First-principles data

Q: What does DFT (r2SCAN) give for NdNi2As2 (P4/nmm) (remark: metallic, and in good metals electrons carry most of the heat)?
A: The electronic thermal conductivity by Wiedemann Franz at 300 K is 25 W/(m K), the bulk over shear modulus is 2.23, the longitudinal sound speed is 5.00 km/s, the transverse sound speed is 2.65 km/s, the mean sound speed is 2.96 km/s, the Debye temperature is 346 K and the minimum lattice thermal conductivity is 0.88 W/(m K).

Task: estimate the DFT (r2SCAN) result for Pr4C2Cl5 (Immm) (remark: metallic, and in good metals electrons carry most of the heat).
Answer: electronic thermal conductivity by Wiedemann Franz at 300 K 4.8 W/(m K), bulk over shear modulus 1.75, longitudinal sound speed 3.86 km/s, transverse sound speed 2.20 km/s, mean sound speed 2.44 km/s, Debye temperature 251 K and minimum lattice thermal conductivity 0.55 W/(m K)

Q: What does DFT (r2SCAN) give for ordered Ta1.5Nb0.5Mo (P4/mmm) (remark: metallic, and in good metals electrons carry most of the heat)?
A: The electronic thermal conductivity by Wiedemann Franz at 300 K is 53 W/(m K), the bulk over shear modulus is 3.81, the longitudinal sound speed is 4.68 km/s, the transverse sound speed is 2.06 km/s, the mean sound speed is 2.33 km/s, the Debye temperature is 269 K and the minimum lattice thermal conductivity is 0.74 W/(m K).

Q: What does DFT (r2SCAN) give for Ti2MnRh2CuGa2 (P-4m2) (remark: metallic, and in good metals electrons carry most of the heat)?
A: The electronic thermal conductivity by Wiedemann Franz at 300 K is 30 W/(m K), the bulk over shear modulus is 2.22, the longitudinal sound speed is 6.03 km/s, the transverse sound speed is 3.20 km/s, the mean sound speed is 3.58 km/s, the Debye temperature is 448 K and the minimum lattice thermal conductivity is 1.2 W/(m K).

Q: What does DFT (r2SCAN) give for ScMgRhIr (F-43m) (remark: metallic, and in good metals electrons carry most of the heat)?
A: The electronic thermal conductivity by Wiedemann Franz at 300 K is 190 W/(m K), the bulk over shear modulus is 2.10, the longitudinal sound speed is 5.11 km/s, the transverse sound speed is 2.75 km/s, the mean sound speed is 3.08 km/s, the Debye temperature is 366 K and the minimum lattice thermal conductivity is 0.94 W/(m K).

Task: estimate the DFT (r2SCAN) result for Pd5Si2 (C2/c) (remark: metallic, and in good metals electrons carry most of the heat).
Answer: electronic thermal conductivity by Wiedemann Franz at 300 K 26 W/(m K), bulk over shear modulus 4.99, longitudinal sound speed 4.70 km/s, transverse sound speed 1.87 km/s, mean sound speed 2.12 km/s, Debye temperature 258 K and minimum lattice thermal conductivity 0.78 W/(m K)

Q: What does DFT (r2SCAN) give for WMo5 (C2/m) (remark: metallic, and in good metals electrons carry most of the heat)?
A: The electronic thermal conductivity by Wiedemann Franz at 300 K is 130 W/(m K), the bulk over shear modulus is 2.11, the longitudinal sound speed is 6.26 km/s, the transverse sound speed is 3.37 km/s, the mean sound speed is 3.77 km/s, the Debye temperature is 448 K and the minimum lattice thermal conductivity is 1.2 W/(m K).

Q: What does DFT (r2SCAN) give for La4CO3 (Cmmm) (remark: metallic, and in good metals electrons carry most of the heat)?
A: The electronic thermal conductivity by Wiedemann Franz at 300 K is 28 W/(m K), the bulk over shear modulus is 1.91, the longitudinal sound speed is 5.44 km/s, the transverse sound speed is 3.02 km/s, the mean sound speed is 3.36 km/s, the Debye temperature is 382 K and the minimum lattice thermal conductivity is 0.93 W/(m K).

Q: What does r²SCAN+rVV10 give for Nb3Te2 (I4/mmm) (remark: metallic, and in good metals electrons carry most of the heat)?
A: The electronic thermal conductivity by Wiedemann Franz at 300 K (r2SCAN) is 20 W/(m K), the bulk over shear modulus is 2.00, the longitudinal sound speed is 3.71 km/s, the transverse sound speed is 2.03 km/s, the mean sound speed is 2.27 km/s, the Debye temperature is 239 K and the minimum lattice thermal conductivity is 0.54 W/(m K).

Task: estimate the DFT (r2SCAN) result for Y2PtGa3 (Cm) (remark: metallic, and in good metals electrons carry most of the heat).
Answer: electronic thermal conductivity by Wiedemann Franz at 300 K (PBEsol) 16 W/(m K), bulk over shear modulus 1.86, longitudinal sound speed 4.56 km/s, transverse sound speed 2.55 km/s, mean sound speed 2.84 km/s, Debye temperature 313 K and minimum lattice thermal conductivity 0.73 W/(m K)

Q: What does DFT (r2SCAN) give for EuCuGa3 (I4mm) (remark: metallic, and in good metals electrons carry most of the heat)?
A: The electronic thermal conductivity by Wiedemann Franz at 300 K (PBEsol) is 39 W/(m K), the bulk over shear modulus is 1.75, the longitudinal sound speed is 4.16 km/s, the transverse sound speed is 2.37 km/s, the mean sound speed is 2.63 km/s, the Debye temperature is 295 K and the minimum lattice thermal conductivity is 0.70 W/(m K).

Task: estimate the DFT (r2SCAN) result for Ta2VMo3 (P4/mmm) (remark: metallic, and in good metals electrons carry most of the heat).
Answer: electronic thermal conductivity by Wiedemann Franz at 300 K 120 W/(m K), bulk over shear modulus 3.54, longitudinal sound speed 5.18 km/s, transverse sound speed 2.34 km/s, mean sound speed 2.64 km/s, Debye temperature 313 K and minimum lattice thermal conductivity 0.87 W/(m K)

Task: estimate the DFT (r2SCAN) result for Ti3MoAl2 (P-3m1) (remark: metallic, and in good metals electrons carry most of the heat).
Answer: electronic thermal conductivity by Wiedemann Franz at 300 K 12 W/(m K), bulk over shear modulus 1.93, longitudinal sound speed 6.96 km/s, transverse sound speed 3.85 km/s, mean sound speed 4.29 km/s, Debye temperature 508 K and minimum lattice thermal conductivity 1.3 W/(m K)

Q: What does DFT (r2SCAN) give for La3NiPt2In3 (P-62m) (remark: metallic, and in good metals electrons carry most of the heat)?
A: The electronic thermal conductivity by Wiedemann Franz at 300 K is 9.4 W/(m K), the bulk over shear modulus is 2.80, the longitudinal sound speed is 3.67 km/s, the transverse sound speed is 1.80 km/s, the mean sound speed is 2.03 km/s, the Debye temperature is 211 K and the minimum lattice thermal conductivity is 0.49 W/(m K).

Task: estimate the DFT (r2SCAN) result for MgNbGa2 (P4/mmm) (remark: metallic, and in good metals electrons carry most of the heat).
Answer: electronic thermal conductivity by Wiedemann Franz at 300 K 30 W/(m K), bulk over shear modulus 1.74, longitudinal sound speed 5.46 km/s, transverse sound speed 3.11 km/s, mean sound speed 3.46 km/s, Debye temperature 405 K and minimum lattice thermal conductivity 1.0 W/(m K)

Q: What does DFT (r2SCAN) give for YCu2P2 (P-3m1) (remark: metallic, and in good metals electrons carry most of the heat)?
A: The electronic thermal conductivity by Wiedemann Franz at 300 K is 50 W/(m K), the bulk over shear modulus is 2.36, the longitudinal sound speed is 5.62 km/s, the transverse sound speed is 2.92 km/s, the mean sound speed is 3.27 km/s, the Debye temperature is 380 K and the minimum lattice thermal conductivity is 0.97 W/(m K).

Task: estimate the DFT (r2SCAN) result for HfRhIrIn (I-4m2) (remark: metallic, and in good metals electrons carry most of the heat).
Answer: electronic thermal conductivity by Wiedemann Franz at 300 K 74 W/(m K), bulk over shear modulus 2.17, longitudinal sound speed 4.77 km/s, transverse sound speed 2.55 km/s, mean sound speed 2.84 km/s, Debye temperature 331 K and minimum lattice thermal conductivity 0.84 W/(m K)

Task: estimate the r²SCAN+rVV10 result for BaBi3 (Pm-3m) (remark: metallic, and in good metals electrons carry most of the heat).
Answer: electronic thermal conductivity by Wiedemann Franz at 300 K (PBEsol + spin-orbit coupling) 8.6 W/(m K), bulk over shear modulus 2.51, longitudinal sound speed 2.69 km/s, transverse sound speed 1.38 km/s, mean sound speed 1.54 km/s, Debye temperature 143 K and minimum lattice thermal conductivity 0.29 W/(m K)

Task: estimate the DFT (r2SCAN) result for ZrTa2N (P4/nmm) (remark: metallic, and in good metals electrons carry most of the heat).
Answer: electronic thermal conductivity by Wiedemann Franz at 300 K 22 W/(m K), bulk over shear modulus 2.66, longitudinal sound speed 5.07 km/s, transverse sound speed 2.54 km/s, mean sound speed 2.85 km/s, Debye temperature 341 K and minimum lattice thermal conductivity 0.91 W/(m K)

Task: estimate the DFT (r2SCAN) result for CaMg2Au4 (I4/mmm) (remark: metallic, and in good metals electrons carry most of the heat).
Answer: electronic thermal conductivity by Wiedemann Franz at 300 K 66 W/(m K), bulk over shear modulus 3.00, longitudinal sound speed 3.40 km/s, transverse sound speed 1.63 km/s, mean sound speed 1.84 km/s, Debye temperature 203 K and minimum lattice thermal conductivity 0.51 W/(m K)

Q: What does DFT (r2SCAN) give for ScGa2 (Cmmm) (remark: metallic, and in good metals electrons carry most of the heat)?
A: The electronic thermal conductivity by Wiedemann Franz at 300 K is 34 W/(m K), the bulk over shear modulus is 1.36, the longitudinal sound speed is 5.29 km/s, the transverse sound speed is 3.22 km/s, the mean sound speed is 3.56 km/s, the Debye temperature is 407 K and the minimum lattice thermal conductivity is 0.96 W/(m K).

Task: estimate the DFT (r2SCAN) result for SrCuIn (C2/m) (remark: metallic, and in good metals electrons carry most of the heat).
Answer: electronic thermal conductivity by Wiedemann Franz at 300 K 22 W/(m K), bulk over shear modulus 2.33, longitudinal sound speed 3.21 km/s, transverse sound speed 1.68 km/s, mean sound speed 1.87 km/s, Debye temperature 188 K and minimum lattice thermal conductivity 0.42 W/(m K)

Q: What does DFT (r2SCAN) give for VSi (P213) (remark: metallic, and in good metals electrons carry most of the heat)?
A: The electronic thermal conductivity by Wiedemann Franz at 300 K is 25 W/(m K), the bulk over shear modulus is 2.22, the longitudinal sound speed is 7.77 km/s, the transverse sound speed is 4.13 km/s, the mean sound speed is 4.61 km/s, the Debye temperature is 583 K and the minimum lattice thermal conductivity is 1.6 W/(m K).

Task: estimate the DFT (r2SCAN) result for Pd4S (P-42_1c) (remark: metallic, and in good metals electrons carry most of the heat).
Answer: electronic thermal conductivity by Wiedemann Franz at 300 K 13 W/(m K), bulk over shear modulus 4.00, longitudinal sound speed 4.53 km/s, transverse sound speed 1.96 km/s, mean sound speed 2.21 km/s, Debye temperature 268 K and minimum lattice thermal conductivity 0.78 W/(m K)

Q: What does DFT (r2SCAN) give for Mg3NiRh2 (Cmmm) (remark: metallic, and in good metals electrons carry most of the heat)?
A: The electronic thermal conductivity by Wiedemann Franz at 300 K is 130 W/(m K), the bulk over shear modulus is 1.87, the longitudinal sound speed is 5.53 km/s, the transverse sound speed is 3.09 km/s, the mean sound speed is 3.44 km/s, the Debye temperature is 421 K and the minimum lattice thermal conductivity is 1.1 W/(m K).

Task: estimate the DFT (r2SCAN) result for CaNb2Ru3 (P4/mmm) (remark: metallic, and in good metals electrons carry most of the heat).
Answer: electronic thermal conductivity by Wiedemann Franz at 300 K 22 W/(m K), bulk over shear modulus 1.90, longitudinal sound speed 5.34 km/s, transverse sound speed 2.97 km/s, mean sound speed 3.31 km/s, Debye temperature 381 K and minimum lattice thermal conductivity 0.94 W/(m K)

Task: estimate the DFT (r2SCAN) result for GdAl3 (R-3m) (remark: metallic, and in good metals electrons carry most of the heat).
Answer: electronic thermal conductivity by Wiedemann Franz at 300 K (PBEsol) 35 W/(m K), bulk over shear modulus 1.32, longitudinal sound speed 5.40 km/s, transverse sound speed 3.31 km/s, mean sound speed 3.66 km/s, Debye temperature 404 K and minimum lattice thermal conductivity 0.92 W/(m K)

When SrGaGe (alloy, P6/mmm) is measured, the Debye temperature is 250 K (calorimetric, T^3 term of normal-state low-temperature heat capacity).
Task: estimate the DFT (r2SCAN) result for SrGaGe (P63/mmc) (remark: metallic, and in good metals electrons carry most of the heat).
Answer: electronic thermal conductivity by Wiedemann Franz at 300 K 7.0 W/(m K), bulk over shear modulus 1.28, longitudinal sound speed 4.50 km/s, transverse sound speed 2.79 km/s, mean sound speed 3.07 km/s, Debye temperature 313 K and minimum lattice thermal conductivity 0.66 W/(m K)

Q: What does DFT (r2SCAN) give for La3Ir2B2N3 (I4/mmm) (remark: metallic, and in good metals electrons carry most of the heat)?
A: The electronic thermal conductivity by Wiedemann Franz at 300 K is 19 W/(m K), the bulk over shear modulus is 2.33, the longitudinal sound speed is 5.39 km/s, the transverse sound speed is 2.82 km/s, the mean sound speed is 3.15 km/s, the Debye temperature is 379 K and the minimum lattice thermal conductivity is 1.0 W/(m K).

Q: What does DFT (r2SCAN) give for Ta2RhAl3 (P6_3/mmc) (remark: metallic, and in good metals electrons carry most of the heat)?
A: The electronic thermal conductivity by Wiedemann Franz at 300 K is 18 W/(m K), the bulk over shear modulus is 1.65, the longitudinal sound speed is 5.90 km/s, the transverse sound speed is 3.41 km/s, the mean sound speed is 3.79 km/s, the Debye temperature is 455 K and the minimum lattice thermal conductivity is 1.2 W/(m K).

Task: estimate the r²SCAN+rVV10 result for BaPdAs (P-6m2) (remark: metallic, and in good metals electrons carry most of the heat).
Answer: electronic thermal conductivity by Wiedemann Franz at 300 K (r2SCAN) 23 W/(m K), bulk over shear modulus 2.48, longitudinal sound speed 3.92 km/s, transverse sound speed 2.01 km/s, mean sound speed 2.25 km/s, Debye temperature 227 K and minimum lattice thermal conductivity 0.51 W/(m K)

Task: estimate the DFT (r2SCAN) result for CaRhCu (Imma) (remark: metallic, and in good metals electrons carry most of the heat).
Answer: electronic thermal conductivity by Wiedemann Franz at 300 K 24 W/(m K), bulk over shear modulus 2.49, longitudinal sound speed 4.91 km/s, transverse sound speed 2.51 km/s, mean sound speed 2.81 km/s, Debye temperature 326 K and minimum lattice thermal conductivity 0.84 W/(m K)